GaAlAsSb (P3m1), -0.8% biaxial strain in the (0001) plane; PET-OMat-S (machine-learned potential); total energy per atom referenced to zero strain: 1.416 meV/atom; direction-averaged in-plane stress σ_ip (positive for tension): -1.060 GPa
CdCaCl4, two-dimensional (2D) nanosheet, +1.5% in-plane uniaxial strain perpendicular to the shortest lattice vector; DFT (PBE); valence band maximum below the vacuum level: 8.04 eV
wurtzite aluminium nitride (P6_3mc, #186), (0001)-plane biaxial strain: +1.2%; DFT (PBEsol); ε(0): 9.0; vs experiment: unstrained AlN (hexagonal, P63mc): static permittivity = 9.1
Ge2Ga2Te5 (Cm, #8); DFT-LDA; average DOS within approximately ±0.2 eV of the Fermi level: 0.321 states/eV per atom
BST 50/50 (P4/mmm, #123), ε = +1.5% along [001], all other strain components zero; rigid-ion Morse (force field); softest optical mode frequency at q = 0 (negative if unstable): 114.2 cm-1
TiCuN2 (P6_3/mmc, #194); DFT (PBE) (remark: doubtful: it includes the strain energy of another functional's geometry); formation energy per atom: -0.20 eV per atom
CuI, sheet; DFT-LDA; CBM depth below vacuum: 2.78 eV
WCaBa2S6 (I4/m, #87), (100)-plane biaxial strain: +2%; HSE06@PBE (remark: doubtful: the step to a band edge, which was taken from another method's bands, may not hold here); calculated band gap: 1.10 eV
Ge7C (P3m1, #156); DFT (PBEsol) (remark: doubtful); average DOS within approximately ±0.2 eV of the Fermi level: 0.084 states/eV per atom
Ni2Co (P-3m1, #164), +4.5% shear deformation between [1-100] and [0001]; DFT (PBEsol); net magnetization: 0.98 μB/atom
Ga3LuO6 (R3); DFT (PBE); V/N: 10.9 Å³/atom
zincblende gallium mononitride; PET-OMAD-S (machine-learned potential) (remark: without LO-TO splitting); highest phonon wavenumber at q = 0 (without LO–TO splitting): 530 cm-1; vs experiment: highest zone-centre phonon = 552 cm⁻¹
potassium chlorostannate (P2_1/c, #14); SCAN (remark: doubtful); hole conductivity effective mass (directional harmonic mean): 2.751 m_e
NiScF5 (Cmcm, #63); PBE+U; net magnetization: 0.00 μB/atom
TiFeO3 (R3c), +2.25% biaxial strain in the (0001) plane, other dimensions held; DFT (PBEsol) (remark: doubtful); average DOS within approximately ±0.2 eV of the Fermi level: 0.464 states/eV per atom; spin polarization P close to the Fermi level: -100 %
orthorhombic lanthanum orthotantalate, at p = 6 GPa; DFT (PBEsol); hole conductivity effective mass (directional harmonic mean): 1.381 m_e
plumbous fluoride (P4_12_12, #92); DFT (PBEsol) (remark: doubtful); hole conductivity effective mass (directional harmonic mean): 2.946 m_e
Ge2ZrTiO6 (Fm-3m, #225); SevenNet-0 (machine-learned potential) (remark: without LO-TO splitting); highest phonon wavenumber at q = 0 (without LO–TO splitting): 918 cm-1
FeHfSr2O6 (Fm-3m, #225); DFT-LDA; average DOS within approximately ±0.2 eV of the Fermi level: 0.374 states/eV per atom; spin polarization P close to the Fermi level: -100 %; maximum spin magnetic moment on a single atom: 1.562 Bohr magnetons
RuFe7 (P-6m2, #187), at p = 8 GPa; r2SCAN meta-GGA (remark: doubtful); volume change: -2.332 %
TiMoS3Se (P3m1), -0.5% uniaxial strain along [11-20]; GFN1-xTB (tight binding) (remark: doubtful: it relaxed to a cell whose proportions differ from the given one's by over 8%); total energy per atom referenced to zero strain: 0.130 meV/atom; uniaxial stress (+ tensile, − compressive): -0.538 GPa
2H-germanium, at p = 4.5 GPa; Tersoff (force field) (remark: without LO-TO splitting); highest phonon wavenumber at q = 0 (without LO–TO splitting): 353 cm-1; vs experiment: Ge (4-layer polytype, P63/mmc) at ambient pressure: highest zone-centre phonon = 299 cm⁻¹ (powder, Raman)
TiSiC2 (P63mc), -1.5% uniaxial strain along [0001]; LAK; total energy per atom referenced to zero strain: 2.868 meV/atom; uniaxial stress (+ tensile, − compressive): -5.345 GPa
Na2V9O19 (C2/m); PBE+U; lattice parameter a: 12.36 Å; b: 3.821 Å; c-axis lattice parameter: 15.40 Å; interaxial angle β in the conventional cell: 103.9 degrees
Zn2SnSiO6 (R3); MACE-MPA-0 (machine-learned potential); V/N: 10.6 Å³/atom
InBe3 (P-6m2, #187); r2SCAN meta-GGA; V/N: 13.4 Å³/atom
diniobium pentoxide (P2_1/m, #11), uniaxial strain ∥ [100]: +2.4%; PBE+D3(BJ) (remark: doubtful); hole conductivity effective mass (directional harmonic mean): 2.299 m_e
SrLaFe2O6 (R32); revTPSS; average DOS within approximately ±0.2 eV of the Fermi level: 0.336 states/eV per atom; spin polarization P close to the Fermi level: -49.36 %; maximum spin magnetic moment on a single atom: 2.782 Bohr magnetons
Ti2Zr2CN3 (R-3m, #166), (0001)-plane biaxial strain: +0.75%; MACE-MPA-0 (machine-learned potential); V/N: 11.2 Å³/atom
tungsten monophosphide (P-6m2, #187); DFT (PBEsol); V/N: 14.3 Å³/atom; vs experiment: WP (Pnma): volume = 14.39 Å³/atom (diffraction)
Ti2CSn MAX phase (P6_3/mmc, #194); DFT (PBEsol); average DOS within approximately ±0.2 eV of the Fermi level: 0.482 states/eV per atom
VTaSe4 (P-6m2), +1.6% biaxial strain in the (0001) plane; PBE+D3(BJ); lattice parameter a: 3.429 Å; c-axis lattice parameter: 11.99 Å; mass density: 7.451 g/cm³; average distance from each atom to its closest neighbor: 2.555 Å; minimum distance from Se to its nearest neighbors: 2.514 Å; longest Se bond length in the first coordination shell: 2.595 Å